Tb3Cu4Ge4 (Immm): theory against experiment

Volume
- calculated, r2SCAN: 17.53 Å³/atom
- expt.: 17.64 Å³/atom (diffraction)